Compound  Symmetry  System  Method  Calculated band-gap energy [eV]  experimental value
TaSi₂  Pnma  constrained to the MoSi₂ lattice  r2SCAN  0.0  unstrained TaSi2 (P6422): band gap 0 eV (a metal, no gap)